First-principles data

Task: estimate the DFT (PBEsol) result for monoclinic HfTaGe<sub>4</sub> [C2/m] (remark: without LO-TO splitting).
Answer: ω<sub>max</sub>(Γ) 200 cm-1

Q: What does DFT (PBEsol) give for Zn5SSe2Te2 [R3m] (remark: without LO-TO splitting)?
A: The ω<sub>max</sub>(Γ) is 312 cm-1.

Task: estimate the DFT (PBEsol) result for monoclinic AgPb<sub>2</sub>Br<sub>5</sub> [C2/c] (remark: without LO-TO splitting).
Answer: ω<sub>max</sub>(Γ) 136 cm-1

Q: What does Tersoff (force field) give for SiGe [P-6m2] (+2.4% shear strain between [0001] and [11-20]) (remark: without LO-TO splitting)?
A: The ω<sub>max</sub>(Γ) is 503 cm-1.
Measurements on Si0.5Ge0.5 (diamond-type random alloy, Fd-3m) find a highest zone-centre phonon of 490 cm⁻¹ (film, 300 K, Raman scattering).

Task: estimate the rVV10 result for trigonal ScSiTe<sub>3</sub> [P-31m] (remark: without LO-TO splitting).
Answer: ω<sub>max</sub>(Γ) 486 cm-1

Q: What does DFT (PBEsol) give for AuAlSnS4 [I-4] (on the lattice of AgAlSnS4) (remark: without LO-TO splitting)?
A: The ω<sub>max</sub>(Γ) is 435 cm-1.

Q: What does DFT (PBEsol) give for Mg2Cd4S3Se3 [P3m1] (at 4.5 GPa) (remark: without LO-TO splitting)?
A: The ω<sub>max</sub>(Γ) is 393 cm-1.

Task: estimate the DFT (PBEsol) result for monoclinic KPS [P2<sub>1</sub>/m] (remark: without LO-TO splitting).
Answer: ω<sub>max</sub>(Γ) 548 cm-1

Task: estimate the MACE-MPA-0 (machine-learned potential) result for rhombohedral ordered Sc<sub>0.5</sub>In<sub>0.5</sub>N [R3m] (remark: without LO-TO splitting).
Answer: ω<sub>max</sub>(Γ) 612 cm-1

Task: estimate the DFT (r2SCAN) result for SrMg2In [F-43m] (remark: without LO-TO splitting).
Answer: ω<sub>max</sub>(Γ) 193 cm-1

Q: What does PET-OMAD-S (machine-learned potential) give for InGaSe2 [I4/mcm] (on the lattice of InGaTe2) (remark: without LO-TO splitting)?
A: The ω<sub>max</sub>(Γ) is 244 cm-1.

Task: estimate the PET-MAD-S 1.6 (machine-learned potential) result for hexagonal CuHgAs [P6<sub>3</sub>mc] (remark: without LO-TO splitting).
Answer: ω<sub>max</sub>(Γ) 208 cm-1